Computed values

B27 TiSi(001) surface, t_film = 10.0 Å by CHGNet 0.3.0 (machine-learned potential) → surface energy γ 1.47 J/m2
trigonal CdZn2Se3(11-20) surface (P3m1, No. 156), t_film = 6.1 Å by HSE06@PBE → E_vac − E_CBM 3.48 eV
rhombohedral CdZnSe2(11-20) surface (R3m, No. 160), t_film = 8.4 Å by HSE06@PBE → computed E_g^dir 2.356 eV; vs experiment: bulk CdZnSe2 (alloy, F-43m): band gap 2.1 eV (experimental value quoted from Adachi's 2009 compilation)
rock-salt MgS, neutral sulfur monovacancy, supercell of 32 atoms by PBE → computed maximum bandgap in the neighbourhood of the Fermi energy 1.310 eV, computed ε(lowest unoccupied) − ε(highest occupied) 1.310 eV
marcasite-type FeSe2, neutral native selenium interstitial, 24-atom cell, Se-rich growth conditions by MACE-MPA-0 (machine-learned potential) → formation enthalpy 3.62 eV
trigonal Zn2STe(11-20) surface (P3m1, No. 156), t_film = 4.0 Å by PBEsol → computed E_g^dir 2.929 eV
orthorhombic ScPb2NbO6 (Amm2, No. 38) by SevenNet-0 (machine-learned potential) → cell volume per atom 14.5 Å³/atom
monoclinic LuNbS6 (Pm, No. 6) by PBE+D3(BJ) → cell volume per atom 19.6 Å³/atom